compound & space group & case & functional & remark & result & measured \\
\hline
ordered MgS₀.₂Se₀.₈ & Immm & - & mBJ & doubtful & me* 0.34 m0 & - \\
ordered Cd₀.₂Zn₀.₈Se₀.₈Te₀.₂ & R3m & -0.8% biaxial strain in the (11-20) plane & PBEsol & - & min. optical phonon freq. at Γ (imag. as negative) 23.61 cm^-1 & - \\
CeCuAl3 & Fmm2 & - & HISS & doubtful & volume per atom 19.2 Å³/atom & - \\
Fe₃RuAl₈ & Immm & - & LDA & - & ΔHf -0.48 eV per atom & - \\
Hf₃B₄ & Immm & - & PET-OMAD-S (machine-learned potential) & - & ΔHf -0.91 eV per atom & - \\
Cu2ZnSiS2Te2 & C2 & +1.5% biaxial strain in the (001) plane, other dimensions held & r2SCAN & - & theoretical smallest direct gap 0.981 eV & - \\
HfZnNiAl & F4̄3m & - & SevenNet-l3i5 (machine-learned potential) & - & ΔHf -0.40 eV per atom & - \\
V₃B₂ & P4/mbm & - & r2SCAN+SOC & - & volume per atom 9.8 Å³/atom & volume = 10.02 Å³/atom (diffraction) \\
BaLa₂SnO₆ & R3 & on the lattice of SrLa2SnO6 & r2SCAN & - & theoretical smallest direct gap 4.483 eV & - \\
ScO2 & C2/m & +3% uniaxial strain along [100] & PET-OMat-S+D3(BJ) (machine-learned potential) & - & volume per atom 10.7 Å³/atom & - \\
PbSi₅ & Imm2 & - & PBEsol & - & ΔHf 0.18 eV per atom & - \\
CdHgVO₄ & Cm & - & r2SCAN & - & ΔHf -1.56 eV per atom & - \\
Ta2MnFeRu4 & I4/mmm & - & HSE06 & - & theoretical electronic band gap 0.00 eV & - \\
Zr₃NbSi₂C₂ & P3m1 & - & PBEsol & - & min. optical phonon freq. at Γ (imag. as negative) 89.85 cm^-1; phonon contribution to the basal-plane electrical resistivity at 300 K 40.78 μΩ-cm; phonon-limited resistivity along the c axis at 300 K 59.96 μΩ-cm; EPC constant λ 0.682; electronic mean free path at T = 300 K 3.543 nm & - \\
HfFe₅ & F4̄3m & at 5 GPa & PBEsol & without LO-TO splitting & maximum zone-center phonon frequency (no LO-TO splitting) 438 cm^-1 & - \\
ordered Sn₀.₈₇₅Si₀.₁₂₅ & R3m & - & mBEEF & - & density of states N(E) averaged over approximately EF ± 0.2 eV 0.048 states/eV per atom & - \\